Simulation summary

- Ca$_{3}$Sc$_{4}$O$_{9}$ (space group R-3, no. 148): hybrid DFT (HSE06) volume per atom 13 A^3/atom
- K$_{2}$TlVSe$_{4}$ (space group I-42m, no. 121), at 1.5 GPa: PET-OMat-S+D3(BJ) (machine-learned potential) volume per atom 27 A^3/atom
- CaO (space group F-43m): DFT (LDA) volume per atom 17 A^3/atom; vs lab value: CaO (Fm-3m): volume = 13.94 Å³/atom (298 K, diffraction)
- YMgAl (space group P-62m): SevenNet-0 (machine-learned potential) volume per atom 23 A^3/atom
- Sc2Co (space group I4/mcm): DFT (r2SCAN) volume per atom 18 A^3/atom; vs lab value: volume = 19.04 Å³/atom (diffraction)
- Sr2NH (space group P-3m1): vdW-DF-cx volume per atom 19 A^3/atom
- ScAl2B2N5 (space group Imm2): PET-OMat-S (machine-learned potential) volume per atom 9 A^3/atom
- Zr$_{2}$Mo$_{3}$Ir (space group R-3m, no. 166): DFT-PBEsol volume per atom 17 A^3/atom
- BaC$_{2}$N$_{2}$Se$_{2}$ (space group C2/c, no. 15): DFT-PBEsol volume per atom 23 A^3/atom
- In3GaSbAs3 (space group Amm2): hybrid DFT (HSE06) volume per atom 29 A^3/atom
- BaInGeH (space group P3m1, no. 156): LAK volume per atom 25 A^3/atom
- antiperovskite Ca3NBi (space group Pm-3m): AM05 volume per atom 23 A^3/atom; vs lab value: volume = 23.36 Å³/atom (diffraction)
- Pt2Si (space group I4/mmm): MS-B86bl volume per atom 15 A^3/atom; vs lab value: volume = 15.49 Å³/atom (diffraction)
- silicon monophosphide (space group Cm, no. 8): r2SCAN+rVV10 volume per atom 21 A^3/atom; vs lab value: SiP (Cmc21): volume = 20.64 Å³/atom (293 K, diffraction)
- RbKNaP (space group F-43m, no. 216): hybrid DFT (HSE06) volume per atom 29 A^3/atom
- WIr$_{2}$Ga (space group P4/mmm, no. 123): DFT (r2SCAN) volume per atom 14 A^3/atom
- Sc$_{2}$Au$_{3}$Ag (space group P4mm, no. 99): DFT (r2SCAN) volume per atom 18 A^3/atom
- Tl$_{2}$PdHgCl$_{6}$ (space group C2/m, no. 12): DFT-PBEsol volume per atom 28 A^3/atom
- LaPtGe$_{3}$ (space group I4mm, no. 107), +3% uniaxial strain along [001]: MACE-MPA-0 (machine-learned potential) volume per atom 21 A^3/atom
- Na$_{2}$YSbO$_{4}$ (space group P2/m, no. 10): r2SCAN+D3(BJ) volume per atom 14 A^3/atom
- Au$_{2}$CuAl (space group P4/mmm, no. 123): DFT-PBEsol volume per atom 15 A^3/atom
- C$_{2}$Si$_{3}$ (space group R3m, no. 160): PET-OMat-S (machine-learned potential) volume per atom 12 A^3/atom
- BeCN$_{2}$ (space group I-4m2, no. 119): optB86b-vdW volume per atom 9 A^3/atom
- stannite CZGS: PET-MAD-S 1.6 (machine-learned potential) volume per atom 19 A^3/atom